First-principles data

Zn4Cd3S3Te4 (R3m, No. 160)
functional: Stillinger-Weber (force field)
cell volume per atom: 26.5 Å³/atom

ordered GaP0.6As0.4 (C2, No. 5), +1.12% shear strain between [010] and [001]
functional: r²SCAN
calculated E_g: 1.63 eV
expt.: unstrained GaP0.6As0.4 (alloy, F-43m): band gap 2.1 eV (300 K)

C10H6O6 (C2/c)
functional: optB88-vdW
remark: doubtful
harmonic mean of the directional hole effective masses: 3.612 m0

ordered TiBr2.5Cl0.5 (Amm2, No. 38), on the lattice of Zr2Br5Cl
functional: PBEsol+SOC
average DOS within approximately ±0.2 eV of the Fermi level: 1.107 states/eV per atom
highest spin magnetic moment among all atomic sites: 0.438 μB
maximum absolute m_orb over all atomic sites: 0.013 μB

Nb2PdSe6 (C2/m, No. 12), +0.75% biaxial strain in the (100) plane
functional: OFR2
calculated E_g: 0.00 eV

Cu4PdCa5 (P4/mmm, No. 123)
functional: OFR2
calculated E_g: 0.00 eV

PbV2 (I4/mmm, No. 139), on the lattice of V2Sn
functional: vdW-DF-C09
average DOS within approximately ±0.2 eV of the Fermi level: 0.655 states/eV per atom
average band velocity magnitude at E_F: 3.064 10⁵ m/s

Y4AsSb2Se (Imma, No. 74), Imma order with 46% unlike pairs
functional: r²SCAN
density: 5.780 g cm⁻³
mean distance to the closest neighbouring atom: 2.965 Å
a-axis lattice constant: 8.472 Å
unit cell dimension b: 8.511 Å
c: 12.00 Å

Bi2Te3 (R-3m, No. 166), at 2 GPa
functional: PET-OMAD-S (machine-learned potential)
cell volume per atom: 30.8 Å³/atom
expt.: Bi2Te3 (R-3m) at ambient pressure: volume 33.95 Å³/atom (diffraction)

Ag2ErLaSi2 (P-3m1, No. 164)
functional: HSE06
calculated E_g: 0.00 eV

MnNi7 (I4/mmm)
functional: r²SCAN
remark: doubtful: it includes the strain energy of another functional's geometry
E_form: -0.10 eV per atom

Al5Rh4Ti (P4/mmm, No. 123), -1.5% biaxial strain in the (001) plane
functional: PET-OMat-S (machine-learned potential)
strain energy per atom: 5.167 meV per atom
average in-plane normal stress (+ tensile, − compressive): -3.947 GPa

Ir2ZrSi (Cmcm, No. 63)
functional: r²SCAN
E_form: -1.02 eV per atom

PbSnPd6In4 (C2/m, No. 12), +1% biaxial strain in the (100) plane, other dimensions held
functional: HSE06
average DOS within approximately ±0.4 eV of the Fermi level: 0.253 states/eV per atom

Fe2CrCSn (P4/mmm)
functional: MACE-MPA-0 (machine-learned potential)
remark: without LO-TO splitting
top zone-centre optical mode: 548 cm-1

Al2AgS3I (Cm, No. 8)
functional: mBJ
electron band mass: 0.35 m0